Simulation summary

rhombohedral V3Cr4 (R-3) was studied in DFT (PBEsol), where its D(E) averaged from about 0.4 eV below to about 0.4 eV above E_F equals 0.831 states/eV per atom.
Ti4Sb4Te3Se (C2) was studied in SCAN+rVV10 (remark: doubtful: it includes the strain energy of another functional's geometry), where its TiSbTe–TiSbSe mixing energy (Immm endmembers as reference) equals 11.86 meV atom⁻¹.
Within hybrid DFT (HSE06), monoclinic Ru2CoNiGe4(010) surface (Cm) (9.3-Å-thick slab) is found to have a calculated band-gap energy of 0.00 eV.
Within DFT (PBEsol), monoclinic Ca2AlTaO6(010) surface (P2_1/c) (5.4-Å-thick slab) is found to have a specific surface energy of 1.28 J/m².
A Te dopant on a Br site (Te_Br) in triclinic PdSe6Br2 (P-1) (1 out of 6) was studied in TM (remark: doubtful: it includes the strain energy of another functional's geometry), where its ΔE_sub equals 1.03 eV.
A Bi dopant on a S site (Bi_S) in orthorhombic AgPS (Pnma) (1 out of 8) was studied in hybrid DFT (HSE06), where its calculated ε(lowest unoccupied) − ε(highest occupied) equals 0.000 eV.
Within M06-SX, a neutral S self-interstitial (S_i) in triclinic Sn3Ge3STe5 (P1) (24-site supercell) is found to have a calculated largest spacing between adjacent energy levels near the Fermi level of 0.329 eV and a calculated ε(lowest unoccupied) − ε(highest occupied) of 0.329 eV.
A neutral Cr vacancy (14-fold site) in V2Cr3 (I4/mmm) (25-atom cell) was studied in DFT (PBEsol), where its D(E) averaged from about 0.4 eV below to about 0.4 eV above E_F equals 0.919 states/eV per atom.
tetragonal ScFeC2(100) surface (P4/nmm) (6.6-Å-thick slab) was studied in DFT (PBEsol), where its calculated band-gap energy equals 0.00 eV.
Within DFT (r2SCAN), a neutral H interstitial in AgHS (C2/m) (24-atom cell, from the pure elements) is found to have an E_form of 1.77 eV.
orthorhombic BiSeI(010) surface (Pnma) (4.2-Å-thick slab) was studied in DFT (LDA), where its E_vac − E_CBM equals 4.29 eV. In the lab, BiSeI (Pnma) shows an electron affinity of 4.1 eV (film, UPS ionisation energy minus the measured optical gap).
A vanadium dopant on a Sn site in cubic Nb3Sn (1 out of 8) was studied in DFT (PBEsol), where its D(E) averaged from about 0.4 eV below to about 0.4 eV above E_F equals 1.057 states/eV per atom.
Within DFT (r2SCAN), a neutral C interstitial in Mg3ZrPt2 (Pmc21) (24-atom cell) is found to have a D(E) averaged from about 0.4 eV below to about 0.4 eV above E_F of 0.396 states/eV per atom.
Within vdW-DF-cx, monoclinic La3NPBi(010) surface (P2_1/m) (6.5-Å-thick slab) is found to have an E_vac − E_CBM of 1.78 eV.
Within DFT (r2SCAN), a Bi dopant on a Sb site (Bi_Sb) in tetragonal Ga4SnSb2Se (I-42m) (1 out of 10) is found to have a ΔE_sub of 0.49 eV.
A neutral Zn monovacancy (V_Zn) in hexagonal Sc2Zn3Al (P6_3/mmc) (36-site supercell) was studied in DFT (r2SCAN), where its mean radial shift ⟨Δr⟩ of the defect's first neighbours (negative if inward) equals -0.014 Å and its max. displacement of host atoms equals 0.099 Å.
trigonal TaMoN2(11-20) surface (P-3m1) (8.6-Å-thick slab) was studied in DFT (r2SCAN), where its calculated band-gap energy equals 0.00 eV.
cubic TaNb3C4 (Pm-3m) was studied in DFT (LDA), where its D(E) averaged from about 0.4 eV below to about 0.4 eV above E_F equals 0.348 states/eV per atom.
A Mn dopant on a Fe site (Mn_Fe) in tavorite FeSO4F (C2/c) (1 out of 4) was studied in DFT (r2SCAN) (remark: not the ground state), where its net spin magnetic moment per cell equals 19 μ_B and its largest local spin magnetic moment μ_spin equals 4.142 μ_B.
The (010) surface of YScIn2N4 (P21/m) (6.6 Å film) was studied in HISS, where its calculated minimum direct energy gap equals 1.633 eV.
orthorhombic Ga2BN2P (Imm2) was studied in MVS, where its hole effective mass (harmonic mean over directions) equals 0.356 m0.
Within HSE03, a Ta dopant on a Zr site (Ta_Zr) in orthorhombic HfZr2TiSi8 (Amm2) (doped with 16.7% tantalum) is found to have a D(E) averaged from about 0.4 eV below to about 0.4 eV above E_F of 0.263 states/eV per atom.
Within HSEsol, tetragonal Sc4AsTe3(100) surface (I4/mmm) (5.7-Å-thick slab) is found to have a D(E) averaged from about 0.2 eV below to about 0.2 eV above E_F of 0.543 states/eV per atom.
Within GW (G₀W₀@r2SCAN), a vanadium dopant on a Ta site in M'-YTaO4 (1 out of 4) is found to have a calculated largest spacing between adjacent energy levels near the Fermi level of 4.646 eV and a calculated ε(lowest unoccupied) − ε(highest occupied) of 4.646 eV. In experiments on YTaO4 (P2/c), the optical gap is 5.1 eV (at an unstated temperature, from absorption and luminescence, on a powder).
Within SevenNet-l3i5 (machine-learned potential), monoclinic V4Cr3 (Cm) (remark: without LO-TO splitting) is found to have a top zone-centre optical mode of 277 cm⁻¹.
Sn3Ge6Si14P (P1) (close pair) was studied in PET-OMat-S (machine-learned potential), where its E(pair) − E(isolated defects) equals 1.011 eV.
Within BEEF-vdW, tetragonal FeCoGa(100) surface (I4mm) (7.1-Å-thick slab) is found to have a D(E) averaged from about 0.2 eV below to about 0.2 eV above E_F of 0.928 states/eV per atom, a spin polarization P close to the Fermi level of -59.90 % and a largest local spin magnetic moment μ_spin of 2.720 μ_B.
Within DFT (r2SCAN), tetragonal ScPtAg(100) surface (P4/nmm) (8.7-Å-thick slab) is found to have a specific surface energy of 1.59 J/m².
Within hybrid DFT (HSE06), the (100) surface of Ag2InGaTe4 (I-42m) (6.3 Å film) is found to have a specific surface energy of 0.39 J/m².
α-cristobalite BeF2(001) surface (P4_12_12) (9.9-Å-thick slab) was studied in hybrid DFT (HSE06), where its specific surface energy equals 0.72 J/m².
Within PBE0@PBE, trigonal Hf2SSe3 (P3m1) is found to have a calculated largest spacing between adjacent energy levels near the Fermi level of 1.935 eV and a calculated ε(lowest unoccupied) − ε(highest occupied) of 1.935 eV. Experimentally, Hf2SSe3 (alloy, P-3m1) has a band gap of 1.35 eV (300 K, optical absorption edge).
Within hybrid DFT (HSE06), orthorhombic BaVS3(110) surface (C222_1) (22.9-Å-thick slab) (remark: doubtful: it includes the strain energy of another functional's geometry) is found to have a specific surface energy of 0.04 J/m².